DFT results

## Ga2Al2P3As [Cm], +0.5% uniaxial strain along [001]
TASK results
calculated band gap: 2.19 eV

## Pt4Sn3Si3 [P-6m2]
vdW-DF-C09 results
density of states within about 0.2 eV of the Fermi level: 0.335 states/eV per atom

## Ru (ruthenium), (0001)-plane biaxial strain: -1%
optB88-vdW results
density of states within about 0.2 eV of the Fermi level: 0.815 states/eV per atom
mean Fermi velocity: 6.853 10⁵ m/s
mean in-plane stress, positive in tension: -6.742 GPa

## Mo4SSeTe6 [Pm], +1% uniaxial strain along [010]
HSE06@PBE results
calculated band gap: 0.84 eV

## Zn₄Mn₃W [P4/mmm]
GGA-PBEsol results
net magnetic moment: 1.16 μB/atom

## ordered CdSe₀.₅Te₀.₅ [P-4m2]
MACE-MPA-0 (machine-learned potential) results
shear modulus (Hill average): 12.67 GPa
Young's modulus (Hill average): 34.02 GPa
energy relative to the P3m1 structure: 1.68 meV/atom
Poisson's ratio (Hill average): 0.343
longitudinal speed of sound in a polycrystal: 3.138 km/s
transverse speed of sound in a polycrystal: 1.536 km/s

## ZrPbTe₃ [R3m]
rev-vdW-DF2 results
calculated band gap: 0.00 eV

## AgNaClBr [R3m]
GGA-PBE results
elastic constant C13: 22.68 GPa
elastic constant C33: 35.68 GPa
elastic constant C44: 4.80 GPa
Poisson's ratio (Hill average): 0.428
longitudinal speed of sound in a polycrystal: 2.854 km/s
transverse speed of sound in a polycrystal: 1.012 km/s

## Ti8CN3 [P2/m], +3% uniaxial strain along [010]
GGA-PBEsol results
density of states within about 0.4 eV of the Fermi level: 0.567 states/eV per atom
energy relative to the unstrained cell: 12.41 meV/atom
uniaxial stress, positive in tension: 10.66 GPa

## ordered Si₀.₅Sn₀.₅ [I-4m2], at p = 6 GPa
r²SCAN results
density of states within about 0.2 eV of the Fermi level: 0.356 states/eV per atom
mean Fermi velocity: 13.37 10⁵ m/s

## Rh₂ReYSi₂ [Cmmm]
WC results
density of states within about 0.2 eV of the Fermi level: 0.692 states/eV per atom

## Sn4S2SeTe [Pm]
r2SCAN+rVV10 results
formation energy: -0.44 eV/atom

## Ni₈CO [P4/mmm]
GGA-PBEsol results
density of states within about 0.2 eV of the Fermi level: 1.341 states/eV per atom
spin polarisation near the Fermi level: -41.39 %
largest spin moment on one atom: 0.643 μB

## FeMnLa₂Si₂ [P-4m2]
GGA-PBEsol results
formation energy: -0.56 eV/atom

## ordered AlTe₀.₅Se₀.₅ [R3m]
LDA results
formation energy: -0.51 eV/atom

## hexagonal gallium phosphide, +0.8% axial strain in the [11-20] direction
GGA-PBEsol results
volume: 20.2 Å³/atom
observed: unstrained GaP (F-43m): volume = 20.24 Å³/atom (diffraction)

## rock-salt niobium carbide
GGA-PBEsol results
density: 7.940 g/cm³
mean distance to the nearest neighbour: 2.222 Å
lattice constant a: 4.444 Å
mean distance from the C site to its 6 nearest neighbours: 2.222 Å
observed: density = 7.82 g/cm³ (cubic, theoretical (fully dense)), a = 4.46 Å (fcc)

## WS₃ (tungsten trisulfide) [Pm-3m]
PET-MAD-S 1.6 (machine-learned potential) results
lowest optical phonon at the zone centre (negative if imaginary): -54.06 cm⁻¹

## AlGa₃In₂P₆ [P3m1]
GGA-PBEsol results
mean electron effective mass: 0.17 m_e

## TiSSe, two-dimensional (2D) nanosheet, at the lattice parameters of ZrSSe
r²SCAN results
electron affinity: 5.63 eV

## Pb₂AsI [Amm2]
rev-vdW-DF2 results
volume: 33.0 Å³/atom

## GaScB₂N₄ [P-42m], +1.6% strain along the [110] axis, no transverse cell relaxation
GW (G₀W₀@PBE) results
calculated band gap: 3.41 eV

## NbLaS₄ [Cm], at p = 1 GPa
PBE+D3(BJ) results
volume: 21.9 Å³/atom

## Ag₂AlBZrO₆ [R3m]
GGA-PBE results
remark: without LO-TO splitting
highest zone-center phonon frequency: 1120 cm-1